{"compound": "Cu3AuTiTe4", "space_group": "P-43m", "method": "r2SCANh", "cell volume per atom [Å³ per atom]": 25.3}
{"compound": "Pd5AuSn2", "space_group": "P4/mmm", "method": "r²SCAN", "cell volume per atom [Å³ per atom]": 16.4}
{"compound": "NdTaO4", "space_group": "P21/c", "method": "HSE06", "cell volume per atom [Å³ per atom]": 13.2, "experiment": "NdTaO4 (C2/c): volume 13.06 Å³/atom (diffraction)"}
{"compound": "Mo3AlB8", "space_group": "P6/mmm", "method": "r²SCAN", "cell volume per atom [Å³ per atom]": 8.6}
{"compound": "CdNiTi2O7", "space_group": "Cmcm", "method": "r²SCAN", "cell volume per atom [Å³ per atom]": 9.9}
{"compound": "KPd2", "space_group": "Cmcm", "method": "r²SCAN", "cell volume per atom [Å³ per atom]": 22.9}
{"compound": "Th3MnSi5", "space_group": "P-62m", "method": "r²SCAN", "cell volume per atom [Å³ per atom]": 20.6}
{"compound": "Sr3SiO5", "space_group": "Pa-3", "method": "PBEsol", "cell volume per atom [Å³ per atom]": 14.5, "experiment": "Sr3SiO5 (P4/ncc): volume 14.44 Å³/atom (diffraction)"}
{"compound": "Sc4Se3SCl4", "space_group": "Cmm2", "method": "r2SCAN+D4", "cell volume per atom [Å³ per atom]": 24.5}
{"compound": "ordered Ga0.5Al0.5Te", "space_group": "P-6m2", "method": "optB86b-vdW", "cell volume per atom [Å³ per atom]": 30.9}
{"compound": "KTlLa4O4Te3", "space_group": "Cmmm", "method": "PBEsol", "cell volume per atom [Å³ per atom]": 24.2}
{"compound": "Ti3IrO", "space_group": "Cmcm", "method": "r²SCAN", "cell volume per atom [Å³ per atom]": 13.4}
{"compound": "NaIr2Si2", "space_group": "P4/nmm", "method": "r²SCAN", "cell volume per atom [Å³ per atom]": 16.2}
{"compound": "CsRbHg", "space_group": "R3m", "method": "vdW-DF-cx", "cell volume per atom [Å³ per atom]": 63.8}
{"compound": "ordered MnGe0.25Si0.75", "space_group": "R3", "method": "r²SCAN", "cell volume per atom [Å³ per atom]": 12.2}
{"compound": "CsK2Sc9Te12", "space_group": "P-31m", "method": "r2SCAN+rVV10", "cell volume per atom [Å³ per atom]": 29.5}